With r2SCAN+U+rVV10, we obtain for monoclinic Cu2Si2O5 (No. 5) a net magnetic moment of 0.0 μB/atom.
Calculations on Mn4PtB4 (Immm) with r²SCAN yield a net magnetic moment of 0.0 μB/atom.
With r²SCAN, we obtain for the (112) surface of SrCaSiO4 (Pnma) a surface energy of 1.0 J/m2.
Calculations on rhombohedral MgBa2B6O12 (No. 148) with HSE yield a theoretical least direct gap of 7.55 eV and a theoretical band gap with spin-orbit coupling of 7.19 eV. Measurements on it find an optical gap of 6.97 eV (single crystal, UV transmission cut-off).
With r2SCAN+U, we obtain for monoclinic WNbO5 (No. 12) a shear modulus of 50 GPa and a Young's modulus of 137 GPa.
Calculations on trigonal Mg9Sb2Te6 (No. 164) with r2SCAN+rVV10 yield a density of 4.59 g/cm³, an energy above competing phases of 46 meV/atom and a cohesive energy of 3.00 eV/atom.
Calculations on orthorhombic Hf18Ge10O (No. 42) (spin-paired calculation) with r²SCAN yield a theoretical band gap of 0.0 eV.
With r2SCAN+rVV10, we obtain for monoclinic ordered PbZr0.5Ti0.5O4 (No. 13) a formation energy of -2.3 eV/atom.
Calculations on orthorhombic Ti2GeSe (No. 51) with r2SCAN+rVV10 yield a volume of 18 Å³/atom.
With r2SCAN+U, we obtain for monoclinic FeCrP2O8 (No. 12) (face: (1 1 2)) an overpotential of oxygen evolution of 1.32 V, a free energy of the step from OH to O of 2.55 eV and a free energy of adsorbed OH of 1.61 eV.
Calculations on a (120)-oriented orthorhombic SnRhCl5 surface (No. 19) with r²SCAN yield a surface energy of 0.0 J/m2.
With r²SCAN, we obtain for H at an interstitial site (H_i) in orthorhombic Pt2Ni5Ge (No. 71) a change of the cell's net moment with one H atom added of -1.04 μB and a net moment lost on adding one H atom of 1.04 μB.
With r2SCAN+rVV10, we obtain for tetragonal CsB3H (No. 139) a theoretical band gap of 0.6 eV.
With r²SCAN, we obtain for a (113)-oriented tetragonal PdIr4OsTa2 surface (No. 123) a work function of 4.9 eV.
With r²SCAN, we obtain for hexagonal Ga2Y (No. 191) a bulk modulus of 82 GPa.
With r²SCAN, we obtain for hexagonal Tc2Mo2C3 (No. 187) (face: (0 0 1), rich: C) a surface energy of the lowest termination of (001) at the C-rich limit of 3.24 J/m² and a work function of the lowest termination of (001) at the C-rich limit of 4.35 eV.